Formula	Symmetry	Case	Theory	Remark	Result	measured
tetragonal Pt6IrFe (100) surface	I4/mmm	film 9.6 angstroms in thickness	HSE06	-	net spin moment 0.72 μB/atom	-
tetragonal BiPr2O2 (101) surface	I4/mmm	film 11.3 angstroms in thickness	PBEsol	-	average nearest-neighbour interatomic distance 2.449 Å; film thickness measured between the outermost atomic centers 9.919 Å; minimum distance between any two atoms 2.180 Å	-
alpha-Ti	-	substitutional Ga dopant, 3.12% Ga substitution	WC	-	DOS within ~0.4 eV of EF 1.288 states/eV per atom	-
CuPS3	P42/mnm	Sb substituting for P, 1 in 8	HSE06	-	calculated largest gap near EF 1.804 eV; calculated energy separation between the highest filled and lowest empty states 1.804 eV	undoped CuPS3 (P42/mnm): band gap = 2.2 eV (298 K, UV-vis diffuse reflectance)
GaAl5P2As4	P3m1	neutral Ga-on-Al antisite (site 4 of 5), 48-atom cell, from the pure elements	HSE06	doubtful: it includes the strain energy of another functional's geometry	E_form 0.43 eV	-
orthorhombic Ga2Mg5Ba	Immm	-	mBEEF	-	DOS within ~0.2 eV of EF 0.395 states/eV per atom	-
monoclinic Ga9Ag2Mg3	C2/m	In at the Ag position, 1 out of 4	r2SCAN+SOC	-	DOS within ~0.4 eV of EF 0.309 states/eV per atom	-
tetragonal Zn2LaMg2 (100) surface	I4/mmm	film 4.3 angstroms in thickness	HSE06	doubtful: it includes the strain energy of another functional's geometry	surface energy 0.94 J/m2	-